First-principles data

LiAg3 [P63/mmc], +2% biaxial strain in the (0001) plane by MS2 => DOS(EF) 0.308 states/eV per atom
CoVAsP [#156], pressurized to 1.5 GPa by DFT (PBEsol) => average DOS within approximately ±0.2 eV of the Fermi level 0.675 states/eV per atom, average Fermi velocity 3.092 10⁵ m/s
hafnium(IV) silicate [#119], +1.5% (001) biaxial strain, out-of-plane dimension fixed by SevenNet-l3i5 (machine-learned potential) => E_strain 7.110 meV/atom, mean in-plane stress (negative in compression) 6.341 GPa
Ga₂AlAs₃ [#119] by GW (G0W0@PBE) => calculated band-gap energy 1.71 eV
CdZn₉ [#38], pressurized to 2.5 GPa by DFT-LDA => calculated band-gap energy 0.00 eV
La₂YAlO₆ [#148] by DFT (PBEsol) => direction-averaged hole mass mh (harmonic mean) 1.425 m_e
CdHgZn₂S₄ [#156] by DFT (r2SCAN) (remark: doubtful) => mean electronic dielectric constant ε∞ 6.141, directionally averaged long-wavelength refractive index 2.478
gallium iron oxide [#155], pressurized to 4 GPa by DFT (PBEsol) => magnetic moment per atom 0.00 μB per atom; vs measured: FeGaO3 (orthorhombic Pc2_1n, Pna21) at ambient pressure: saturation moment per atom 0.09 μB (ceramic, 5 K, vibrating sample magnetometry)